Computed values

r²SCAN run on K3ZnH5 [I4/mcm] finished: average volume per atom = 17.2 Å3/atom; vs lab value: volume = 17.83 Å³/atom (diffraction)
r²SCAN run on Zr-Pd-Zn compound Zr4PdZn [I422] finished: average volume per atom = 20.1 Å3/atom